Simulation summary

* Zn3HgS3Se [No. 6]: vdW-DF3-opt2 mean electron effective mass 0.09 electron masses
* SrCu2Cd [No. 166]: DFT-LDA (remark: doubtful: it includes the strain energy of another functional's geometry) formation energy -0.1 eV per atom
* CaPtSe6 [No. 2]: HSE calculated smallest direct gap 1.294 eV
* CuZn2Ge [No. 25]: PET-OMAD-S (machine-learned potential) (remark: doubtful: it relaxed to a cell whose proportions differ from the given one's by over 8%; without LO-TO splitting) highest zone-center phonon frequency 217 cm⁻¹
* Mg3Zn2O5 [No. 12], biaxially strained by -0.75% in the (010) plane: rigid-ion Morse (force field) lowest optical phonon at the zone centre (negative if imaginary) 149.9 cm⁻¹
* SrNiSeO6 [P312]: r²SCAN hole mass (harmonic mean over directions) 2.795 m_e
* SrCdAg5 [No. 119]: r2SCAN+D3(BJ)-ATM (remark: doubtful) density of states within about 0.2 eV of the Fermi level 0.389 states/eV per atom
* Ta4WMoRu2 [No. 38]: PET-OMAD-S (machine-learned potential) (remark: without LO-TO splitting) highest zone-center phonon frequency 245 cm⁻¹
* TiHfGaAl [No. 47]: HISS bulk modulus 123 GPa
* K2NaLiSSe [No. 25], biaxially strained by +0.5% in the (100) plane: r2SCAN+D3(BJ) volume 25 Å³ per atom
* BaCu2Sn2 [C2/m]: HSE calculated band gap 0.0 eV
* NaNCO [R3m], at 7.5 GPa: r²SCAN hole mass (harmonic mean over directions) 1.880 m_e
* PbTi2SnO6 [No. 38], +3.6% biaxial (001) strain at constant perpendicular cell length: SevenNet-0 (machine-learned potential) energy relative to the unstrained cell 24.82 meV/atom, mean in-plane stress, positive in tension 7.149 GPa
* B1 gallium nitride, -3% biaxial (111) strain at constant perpendicular cell length: HSE (remark: without LO-TO splitting) highest zone-center phonon frequency 340 cm⁻¹ [lab value: unstrained GaN (F-43m): highest zone-centre phonon 552 cm⁻¹]
* Li2InAlSe4 [No. 82]: r²SCAN formation energy -1.2 eV per atom
* ScAlN2 [No. 166], at 7.5 GPa: r²SCAN (remark: without LO-TO splitting) highest zone-center phonon frequency 727 cm⁻¹